When V3TaNb2C6 [P-6] is calculated with DFT-PBEsol, the volume is 11.1 Å³ per atom.
We ran DFT-PBEsol on Co2Ni3Cu2 [Cm] and found that its shortest Cu–neighbor distance in the first coordination shell is 2.450 Å and its maximum distance from Cu to its first-shell neighbors is 2.549 Å.
We ran DFT-PBEsol on Ti2CO2 [I-4m2] (remark: without LO-TO splitting) and found that its highest-frequency Γ mode without LO–TO splitting is 727 cm⁻¹.
We ran PBE+D3(BJ) on ordered Hf0.5Zr0.5SSe [P3m1] and found that its a is 3.673 Å, its cell length c is 11.80 Å, its ρ is 5.925 g cm⁻³, its mean nearest-neighbor separation is 2.589 Å, its shortest Zr–neighbor distance in the first coordination shell is 2.548 Å and its maximum distance from Zr to its first-shell neighbors is 2.689 Å.
We ran EAM (force field) on D022 TaAl3 [I4/mmm] (at 4 GPa) and found that its volume is 16.2 Å³ per atom. Experiment gives TaAl3 (I4/mmm) at ambient pressure a volume of 15.75 Å³/atom (293 K, diffraction).
When SnPbSeTe [P4/mmm] (uniaxially strained by -1.5% along [001]) is calculated with rev-vdW-DF2, the volume is 31.8 Å³ per atom.
We ran PET-MAD-S 1.6 (machine-learned potential) on HfZr3CN3 [R3m] (under biaxial strain of -1.2% in the (0001) plane) and found that its energy difference ΔE with respect to the unstrained lattice is 4.507 meV/atom and its average in-plane stress (tensile positive) is -4.965 GPa.
We ran PET-OMAD-S (machine-learned potential) on β-Sn3N4 [P63/m] (remark: without LO-TO splitting) and found that its highest-frequency Γ mode without LO–TO splitting is 755 cm⁻¹.
We ran SevenNet-l3i5 (machine-learned potential) on TiMo2B6 [R-3m] and found that its compression modulus is 288 GPa.
When ordered PtGe0.25Si0.75 [Pmc21] (uniaxially strained by +1% along [010]) is calculated with DFT-r2SCAN, the volume is 15.5 Å³ per atom.
We ran DFT-PBE on Al3PAsSb [P3m1] (uniaxially strained by +2% along [11-20]) and found that its mean lateral strain ε_lat is -0.482 %.
We ran DFT (LDA) on HfSiO4 [P-4m2] (remark: doubtful: it includes the strain energy of another functional's geometry) and found that its formation enthalpy is -3.05 eV per atom. Experiment gives HfSiO4 (I41/amd) a formation enthalpy of -2050 kJ/mol (powder, 298 K, drop solution calorimetry).
When BaTiTe2H2 [Pmm2] is calculated with DFT-PBE (remark: doubtful: the gap is so narrow that the bands may be inverted), the hole eff. mass (directional harmonic avg.) is 0.308 m₀.
When MoVP2I2 [P-6m2] is calculated with rev-vdW-DF2, the a is 3.654 Å, the cell length c is 12.38 Å, the ρ is 5.369 g cm⁻³, the mean nearest-neighbor separation is 2.546 Å, the shortest P–neighbor distance in the first coordination shell is 2.236 Å and the maximum distance from P to its first-shell neighbors is 2.387 Å.
We ran PW91 on CO2 [P6222] and found that its total-energy difference E − E_P41212 is 249.8 meV/atom.
We ran PET-OMAD-S (machine-learned potential) on ordered Ge0.75Si0.25 [P-6m2] (uniaxially strained by +2% along [0001], zero transverse strain) and found that its energy difference ΔE with respect to the unstrained lattice is 3.943 meV/atom and its uniaxial stress (tension positive) is 2.783 GPa.